Q: What does PBE give for TaIrO4 (Cmmm, orthorhombic)?
A: The wavenumber of the lowest-lying optical phonon at the Brillouin zone centre (negative if imaginary) is 38.03 cm^-1.

Q: What does SevenNet-l3i5 (machine-learned potential) give for Pb2BiTaS6 (C2/m, monoclinic)?
A: The heat of formation is -0.56 eV atom⁻¹.

Task: estimate the PBEsol result for RuCoAl2 (Fm-3m, cubic) (remark: doubtful).
Answer: DOS within ~0.2 eV of E_F 0.503 states/eV per atom

Q: What does MACE-MPA-0 (machine-learned potential) give for ZrSiO4 (P4/mmm, tetragonal)?
A: The heat of formation is -2.46 eV atom⁻¹.
When ZrSiO4 (zircon, I41/amd) is measured, the formation enthalpy is -2023.8 kJ/mol (298 K).

Task: estimate the PBEsol result for LiMnO2 (Fddd).
Answer: mean atomic volume 9.0 A^3/atom
In the lab, LiMnO2 (Pmmn) shows a volume of 9.17 Å³/atom (diffraction).

Task: estimate the WC result for TaNbC2 (P-6m2) (remark: doubtful: it includes the strain energy of another functional's geometry).
Answer: heat of formation -0.49 eV atom⁻¹

Q: What does PBEsol give for rock salt ScN (ε_biax = +1.5% in the (001) plane)?
A: The mean atomic volume is 11.4 A^3/atom.
Experimentally, unstrained ScN (Fm-3m) has a volume of 11.39 Å³/atom (diffraction).

Q: What does LDA give for V3Mn3Sn2 (Amm2, orthorhombic) (ε_biax = -1.6% in the (001) plane) (remark: doubtful)?
A: The total magnetic moment per atom is 0.38 Bohr magnetons per atom.

Q: What does WC give for a two-dimensional (2D) nanosheet of ZrSn3S8?
A: The EA is 6.04 eV.

Task: estimate the LDA result for MgGa2P2 (R-3m).
Answer: heat of formation -0.40 eV atom⁻¹

Task: estimate the PBEsol result for In2PSb (P3m1) (at 3 GPa).
Answer: mean atomic volume 28.1 A^3/atom

Q: What does PBEsol give for W3MoO12 (I4mm, tetragonal) (ε_biax = -2% in the (001) plane)?
A: The relative change in the (001) interplanar spacing is 2.164 %.

Q: What does PBE+D3(BJ) give for CdHgCl2Br2 (P21/m) (-1.6% uniaxial strain along [010])?
A: The longest center-to-vertex distance in the Cd coordination polyhedron is 2.788 angstrom and the average transverse strain is 0.548 %.

Q: What does LDA give for PdSi (Pm-3m)?
A: The DOS within ~0.2 eV of E_F is 0.333 states/eV per atom.

Task: estimate the HSE03 result for SnGeO4 (Pnc2, orthorhombic).
Answer: calculated min. direct gap 2.478 eV

Task: estimate the PBEsol result for Hf2Rh (I4/mcm, tetragonal).
Answer: mean atomic volume 18.8 A^3/atom

Task: estimate the PBE result for Dy2Ni12As7 (P-6, hexagonal).
Answer: mean atomic volume 13.8 A^3/atom

Task: estimate the PBE result for Hf5N5O2 (C2/m, monoclinic) (ε_biax = +1.6% in the (001) plane).
Answer: DOS within ~0.4 eV of E_F 0.117 states/eV per atom, energy difference ΔE with respect to the unstrained lattice 9.489 meV/atom and average in-plane stress (tensile positive) 8.107 GPa

Q: What does GLLB-SC give for HfZr2TiO8 (P2) (+2.25% shear strain between [010] and [001])?
A: The m_e* is 1.26 mₑ.

Q: What does PBE give for MgSnN2 (P3m1, trigonal)?
A: The heat of formation is -0.23 eV atom⁻¹.

Task: estimate the rigid-ion Morse (force field) result for SnGe2O6 (C2, monoclinic).
Answer: mean atomic volume 18.1 A^3/atom

Task: estimate the GFN1-xTB (tight binding) result for brookite TiO2 (Pbca) (+1.6% biaxial strain in the (010) plane, other dimensions held).
Answer: calculated min. direct gap 2.133 eV
Experiment gives unstrained TiO2 (brookite, Pbca) a band gap of 3.2 eV (approximate).

Q: What does PET-MAD-S 1.6 (machine-learned potential) give for Na2SrPbS4 (I-42m, tetragonal)?
A: The G_Hill is 10.97 GPa, the Hill Young's modulus E_H is 29.37 GPa, the C11 is 63.21 GPa, the C12 is 11.13 GPa, the C13 is 19.07 GPa and the C33 is 48.32 GPa.

Q: What does PBE give for W3Ag (P2/m) (+1% biaxial strain in the (001) plane, other dimensions held)?
A: The average nearest-neighbor distance is 2.712 angstrom, the minimum distance from Ag to its nearest neighbors is 2.728 angstrom and the longest center-to-vertex distance in the Ag coordination polyhedron is 3.269 angstrom.

Task: estimate the PBE result for SnSe (P63/mmc, hexagonal).
Answer: mass density 5.795 g cm⁻³, average nearest-neighbor distance 3.054 angstrom, lattice parameter a 4.176 angstrom, length of lattice vector c 7.500 angstrom and average of the 6 shortest interatomic distances from the Sn site 3.054 angstrom
In experiments on SnSe (orthorhombic, Pnma), the density is 6.18 g/cm³.

Task: estimate the PBEsol result for La2CuZrS6 (Fm-3m, cubic) (same cell size and shape as La2CuTiS6).
Answer: DOS within ~0.2 eV of E_F 0.267 states/eV per atom

Q: What does SevenNet-0+D3(BJ) (machine-learned potential) give for CdHgSTe (P3m1, trigonal) ([0001] axis strained uniaxially by -0.5%) (remark: without LO-TO splitting)?
A: The highest Γ-point phonon frequency is 249 cm^-1.

Task: estimate the PBEsol result for Sr2HfMnO6 (P4/mmm, tetragonal) (remark: not the ground state).
Answer: mean atomic volume 12.4 A^3/atom

Task: estimate the PW91 result for Hg3S2Se (P3m1, trigonal) (remark: doubtful: it includes the strain energy of another functional's geometry).
Answer: heat of formation -0.20 eV atom⁻¹

Q: What does LDA give for WS2 (P63mc, hexagonal)?
A: The DOS within ~0.2 eV of E_F is 0.356 states/eV per atom.

Q: What does r2SCAN give for Ga3AlP4 (Cm, monoclinic) (ε_biax = -1% in the (010) plane)?
A: The m_h* (harmonic average over directions) is 0.274 mₑ, the energy difference ΔE with respect to the unstrained lattice is 2.655 meV/atom and the average in-plane stress (tensile positive) is -2.009 GPa.

Task: estimate the PBE result for Sr2HfZrO6 (P4/mmm, tetragonal).
Answer: m_e* 0.49 mₑ